Computed values

crystal; symmetry; system; method; remark; result; observed
HgGaSbTe; R3m, #160; -; PET-OMAD-S (machine-learned potential); -; lowest optical phonon at the zone centre (negative if imaginary) 24.25 cm⁻¹; -
Pt3S4; Pm-3n, #223; -; PBEsol; -; density of states within about 0.4 eV of the Fermi level 1.052 states/eV per atom; -
YZrN2; R-3m, #166; -; PBEsol; -; "elastic constant C13 125.9 GPa; elastic constant C33 414.1 GPa; elastic constant C44 170.1 GPa; Poisson's ratio (Hill average) 0.210; longitudinal speed of sound in a polycrystal 8.002 km/s; transverse speed of sound in a polycrystal 4.848 km/s"; -
YLuNi2In4; Amm2, #38; -; MACE-MPA-0 (machine-learned potential); -; "shear modulus (Hill average) 32.12 GPa; Young's modulus (Hill average) 84.29 GPa; highest zone-centre vibration of the computed cell 179.0 cm⁻¹; energy of mixing from YNiIn2 and LuNiIn2 in the Cmcm structure 2.438 meV/atom; Poisson's ratio (Hill average) 0.312; longitudinal speed of sound in a polycrystal 3.720 km/s"; -
NiCu3; R-3m, #166; Pt dopant on a Cu site (Pt_Cu) (site 3 of 4), 16.7% Pt-doped; r2SCAN; -; density of states within about 0.4 eV of the Fermi level 0.715 states/eV per atom; -
Ta5NbMo6 (0 0 1); Immm, #71; 13.5 Å thick film; HSE06; -; density of states within about 0.2 eV of the Fermi level 0.667 states/eV per atom; -
Sr4SiGe3; Pmm2; Al substituting for Ge (site 1 of 3), 1 in 12; PBEsol; -; density of states within about 0.4 eV of the Fermi level 0.413 states/eV per atom; -
VSnS2Se2; P-3m1, #164; Bi dopant on a Sn site (Bi_Sn), sublattice concentration 1/4; PBEsol+SOC; -; "density of states within about 0.4 eV of the Fermi level 0.473 states/eV per atom; net spin moment of the cell 3.925 μB; largest spin moment on one atom 1.138 μB; largest orbital moment on one atom, in size 0.009 μB"; -
TiMnCoSn; F-43m, #216; -; PBEsol; -; volume 13.4 Å³/atom; -
Li2TeS3; P21/c, #14; -; HSE06; -; computed band gap 1.21 eV; band gap 1.95 eV (powder, diffuse reflectance)
ZrTi6Ge4 (0001); R-3m, #166; 14.0 Å thick film; PBEsol; -; surface energy 1.89 J/m2; -
Cs2MgCdP2; P-4m2, #115; In dopant on a Cd site (In_Cd), sublattice concentration 1/8; r2SCAN+SOC; -; substitution energy 0.71 eV; -
YCoRhB2C; I-4m2, #119; -; HSE06; -; computed band gap 0.00 eV; -
gamma TiAl; -; Fe dopant on an Al site (Fe_Al), sublattice concentration 1/16; r2SCAN; doubtful: a missing or small moment may come from starting with too little spin, or none; substitution energy 1.32 eV; -
ZrSn3Te7S; Pm, #6; -; LDA; -; density of states within about 0.4 eV of the Fermi level 0.580 states/eV per atom; -
MgCu5; F-43m, #216; -; r2SCAN; -; lattice constant a 6.783 Å; -
YScSb2 (11-20); P-3m1, #164; 12.6 Å thick film; HSE06; -; work function 4.15 eV; -
Ni2In2Bi; P3m1, #156; neutral Ni on the Bi site (Ni_Bi), 30-atom cell, chemical potentials of the pure elements; AM05; doubtful: it includes the strain energy of another functional's geometry; formation energy 0.03 eV; -
Co4SiGe; Pmc21, #26; neutral Co on the Si site (Co_Si), 24 atoms per supercell; PBEsol; -; "density of states within about 0.4 eV of the Fermi level 1.026 states/eV per atom; spin polarisation near the Fermi level -21.84 %; net spin moment of the cell 11.35 μB; largest spin moment on one atom 1.724 μB"; -
SrLaNiO4; Cmcm, #63; Y dopant on a La site (Y_La), sublattice concentration 1/4; BLYP; doubtful: it includes the strain energy of another functional's geometry; substitution energy 0.00 eV; -
CaAgF3; R3c, #161; -; SevenNet-l3i5 (machine-learned potential); -; lowest optical phonon at the zone centre (negative if imaginary) 50.07 cm⁻¹; -
NbCuSe2 (11-20); P63mc, #186; 7.0 Å thick film; PBEsol; -; computed band gap 0.00 eV; -
MgYAgCu; F-43m, #216; -; r2SCAN+SOC; -; density of states within about 0.4 eV of the Fermi level 0.622 states/eV per atom; -
InAl2B2As5; Cm, #8; Cd dopant on an Al site (Cd_Al) (site 2 of 2), sublattice concentration 1/6; HSE06; -; "computed widest gap near the Fermi level 0.290 eV; computed gap between filled and empty levels 0.000 eV"; -